optB88-vdW gives TiGa₂O₅ (No. 15) (under uniaxial strain of +1.6% in the [010] direction, other dimensions fixed) a direction-averaged hole mass mh (harmonic mean) of 1.077 m_e, an E_strain of 2.725 meV atom⁻¹ and a uniaxial tensile stress (negative in compression) of 5.014 GPa. DFT (r2SCAN) predicts that W₅Nb₂ (No. 12) (uniaxially strained by -1% along [100]) has a N(E) within ~0.2 eV of EF of 0.403 states/eV per atom, an E_strain of 1.586 meV atom⁻¹ and a uniaxial tensile stress (negative in compression) of -3.177 GPa. DFT-PBE predicts that Al₂PAs (No. 160) (in the Ga₂PAs lattice) has an incompressibility of 71 GPa. GW (G₀W₀@PBE) gives hexagonal BN a calculated minimum direct band gap of 5.134 eV. Experiment gives BN (hexagonal (layered), P63/mmc) a smallest direct gap of 6.42 eV (film, 300 K, photocurrent excitation spectroscopy).